Zr4PdAu (P4/mmm), neutral palladium vacancy (V_Pd), 24 atoms/cell / DFT (r2SCAN) / mean outward shift of the defect site's first shell of neighbours -0.045 Å / largest shift of a host atom 0.045 Å
La2SeSTe4 (Amm2) / rVV10 / energy of formation -1.29 eV/atom
(100)-oriented CuIn5 surface (I4/mcm), d_slab = 7.0 Å / r2SCAN+SOC (remark: doubtful: it includes the strain energy of another functional's geometry) / surface energy 0.51 J/m2
CdZnSSe (P-4m2) / hybrid DFT (HSE06) / calculated widest gap near the Fermi level 2.076 eV / calculated gap between filled and empty levels 2.076 eV; vs experiment: Cd0.5Zn0.5S0.5Se0.5 (wurtzite, P63mc): band gap 2.45 eV (film, 300 K, optical transmission)
M-YTaO4 (C2/c), copper-for-tantalum substitution (Cu_Ta), doped with 12.5% copper / DFT (r2SCAN) / lattice constant a 6.938 Å / lattice constant b 10.96 Å / lattice constant c 5.034 Å / change in volume per atom -0.517 %
RuNiPt4 (Amm2) / SevenNet-0 (machine-learned potential) / shear modulus (Hill average) 54.84 GPa / Young's modulus (Hill average) 152.6 GPa / highest zone-centre vibration of the computed cell 182.2 cm⁻¹ / energy of mixing from RuNi5 and RuPt5 in the Amm2 structure -16.26 meV/atom / Poisson's ratio (Hill average) 0.391 / longitudinal speed of sound in a polycrystal 4.149 km/s
(100)-oriented Sr3AsSb surface (Pmmn), d_slab = 4.7 Å / DFT (r2SCAN) / ionization energy 2.87 eV
SrIn2N2 (P63/mmc), neutral indium vacancy (V_In), 40 atoms/cell / HLE17 (remark: doubtful: the moment doesn't fit the electron count, so bands are partly filled on this k-mesh) / net spin moment of the cell 1.188 μB / largest spin moment on one atom 0.315 μB
(100)-oriented LaY2In surface (I-4m2), d_slab = 9.5 Å / rMS-RPBEl / work function 2.90 eV
Zr3Au2Al (I41/amd), neutral antisite aluminum on the gold sublattice (Al_Au), 48-atom supercell, elemental reference states / DFT-PBEsol / defect formation energy 0.04 eV
Ba2GeTe4 (P21/m) / M06 / calculated band gap 1.93 eV
HfTiMoCo (F-43m), neutral Ti vacancy, 32-atom cell / DFT (r2SCAN) (remark: doubtful: the cells may be in different spin or electronic states, so their differences needn't come from the stated change) / density of states within about 0.4 eV of the Fermi level 0.834 states/eV per atom / net spin moment of the cell 2.393 μB
Zr2Pt3Si4 (Cmce) / r2SCAN+SOC (remark: doubtful: it includes the strain energy of another functional's geometry) / energy of formation -0.89 eV/atom
Al2InGa5As7Sb (Pm) / DFT-PBEsol / energy of formation -0.26 eV/atom
CuAlSe2 (P42/m), neutral antisite aluminum on the selenium sublattice (Al_Se), 32 atoms/cell / MS1 / calculated widest gap near the Fermi level 0.577 eV / calculated gap between filled and empty levels 0.281 eV; vs experiment: undoped CuAlSe2 (chalcopyrite, I-42d): band gap 2.7 eV (direct)
BaS3 (Aea2) / HISS / calculated band gap 2.65 eV; vs experiment: BaS3 (P-421m): band gap 2.6 eV (film, 295 K, optical transmission)